Calculated properties

compound	space group	case	method	remark	result	measured
CGe2Si2Sn	Cm, #8	-	DFT-PBE	-	E_form 0.30 eV atom⁻¹	-
HgLa2PbSi2	Imm2, #44	uniaxial strain ∥ [100]: +1.5%	DFT (r2SCAN)	-	calculated bandgap 0.00 eV	-
Sn3N4 (tin(IV) nitride)	I-43d, #220	-	MACE-MPA-0 (machine-learned potential)	-	G_H 39.65 GPa; Hill-averaged Young's modulus 106.3 GPa; C11 136.1 GPa; C12 98.96 GPa; C44 65.49 GPa; Hill-averaged Poisson ratio 0.341	Sn3N4 (γ, spinel, Fd-3m): shear modulus 64 GPa (nanoindentation)
GaVO4	P3121	-	DFT (r2SCAN)	-	largest local spin magnetic moment μ_spin 0.000 μB	-
BaN8Si6	Imm2, #44	-	DFT-PBEsol	-	theoretical density 3.850 g/cm3; mean nearest-neighbor separation 1.790 Å; a 7.943 Å; unit-cell edge length b 9.373 Å; c lattice constant 4.841 Å; ⟨d⟩ from the Ba site to its 2 NNs 2.786 Å	a = 7.932, b = 9.344, c = 4.836 Å (powder X-ray diffraction, on the paper's own axes)
HfO4Sn	P-4m2, #115	-	DFT-PBE	-	lowest optical phonon frequency at Γ (imaginary shown as negative) 82.59 1/cm	-
Mn2Nb2ScTa	Imm2, #44	-	DFT-PBEsol	-	a 5.095 Å; unit-cell edge length b 5.383 Å; c lattice constant 6.947 Å; theoretical density 9.091 g/cm3; mean nearest-neighbor separation 2.633 Å; smallest first-neighbour distance of niobium 2.530 Å	-
LaLu3S4	Pm-3m, #221	-	DFT-PBE	-	calculated bandgap 0.00 eV	-
PtAl2 (platinum dialuminide)	I4/mmm, #139	-3% equibiaxial strain in (001), other strain components zero	DFT-PBE	-	average DOS within approximately ±0.2 eV of the Fermi level 0.228 states/eV per atom; Fermi velocity averaged over the Fermi surface 9.483 10⁵ m/s; E_strain 30.56 meV per atom; mean in-plane stress σ_∥ (positive = tensile) -11.46 GPa	-
HfSiC2	R3m	-	DFT-PBE	doubtful	m_e* 0.57 m₀	-
CdPbS2	Cm, #8	-	DFT (LDA)	-	E_form -0.53 eV atom⁻¹	-
BN	P63/mmc	+2% biaxial strain in the (0001) plane	vdW-DF-cx	-	lowest optical phonon frequency at Γ (imaginary shown as negative) 47.25 1/cm	-
AgAlO2 (silver aluminum oxide)	P6_3/mmc, #194	+0.5% (0001) biaxial strain	HSE06@PBE	-	calculated bandgap 2.88 eV	unstrained AgAlO2 (β, cristobalite type): band gap 2.95 eV
GeHfO8Si2	I-4m2, #119	-	MS2	doubtful: it includes the strain energy of another functional's geometry	E_form -2.64 eV atom⁻¹	-
ordered Hf0.5Ti0.5Ge	Pmma, #51	-	DFT-PBE	-	average volume per atom 17.6 Å³/atom	-
Al2BaHfO6	P4/mmm, #123	-	DFT-PBE	-	m_e* 0.55 m₀	-
Ag3Cu3Sn2	Pmm2, #25	-1% (001) biaxial strain	DFT-PBEsol	-	average volume per atom 16.1 Å³/atom	-
AgCu2Pt	P2/m, #10	-	SevenNet-0 (machine-learned potential)	-	G_H 42.88 GPa; Hill-averaged Young's modulus 117.3 GPa; Hill-averaged Poisson ratio 0.368; aggregate compressional wave velocity V_P 4.087 km s⁻¹; transverse wave speed c_T in a polycrystalline solid 1.867 km s⁻¹; θ_D^el 256.8 K	-
Na2WO4	Fd-3m	+1.6% biaxial strain in the (001) plane	HSE06@PBE	-	calculated E_g^dir 6.391 eV	-
Co3Fe2Ni3	P-4m2, #115	-	MEAM (force field)	-	compression modulus 200 GPa	-
InN3Sc2	C2/m, #12	C2/m atomic arrangement with 39% mixed pairs	DFT-PBE	doubtful: it includes the strain energy of another functional's geometry	energy measured from that of the C2/m ordering with an unlike-pair fraction of 44% 0.934 meV per atom	-
Au3Fe2Ni3	Pmmm, #47	-	EAM (force field)	-	compression modulus 136 GPa	-
monoclinic indium monoselenide	C2/m, #12	uniaxial strain ∥ [010]: +1.5%	PBE+D3	-	calculated bandgap 0.68 eV	unstrained InSe (γ, R3m): band gap 1.26 eV (single crystal, 300 K, direct)
AlBiGaSb	P3m1, #156	-	PET-OMat-S (machine-learned potential)	-	E_form -0.01 eV atom⁻¹	-
ordered YIn0.5Ga0.5O3	R3, #146	-	DFT-PBEsol	-	calculated bandgap 2.80 eV	-
Zn3InAlO6	R3m	-1.2% uniaxial strain along [1-100]	DFT-PBEsol	-	c lattice constant 41.49 Å; theoretical density 5.723 g/cm3; mean nearest-neighbor separation 1.951 Å; smallest first-neighbour distance of oxygen 1.868 Å; longest O–neighbour distance in the first coordination sphere 2.182 Å; ⟨ε_⊥⟩ 0.410 %	-
ordered Sn0.5Si0.5O2	C2, #5	uniaxial strain ∥ [001]: +3%	DFT-PBEsol	doubtful	harmonic mean of the directional hole effective masses 5.779 m₀	-
Ge2MgMnO6	C2/c, #15	-	DFT (r2SCAN)	-	largest local spin magnetic moment μ_spin 4.540 μB	-
CoNi2Cu3	Cm	-	PET-OMat-S (machine-learned potential)	-	lowest optical phonon frequency at Γ (imaginary shown as negative) 104.4 1/cm	-
Ni	Fm-3m	-	DFT (LDA)	-	average volume per atom 10.0 Å³/atom	volume 10.94 Å³/atom (293 K, diffraction)
ordered AlTe0.25Se0.25S0.5	P3m1, #156	-	PBE+D3(BJ)	-	E_form -0.64 eV atom⁻¹	-
CuO3Ta	R-3c, #167	-	vdW-DF-C09	doubtful	harmonic mean of the directional hole effective masses 2.446 m₀	-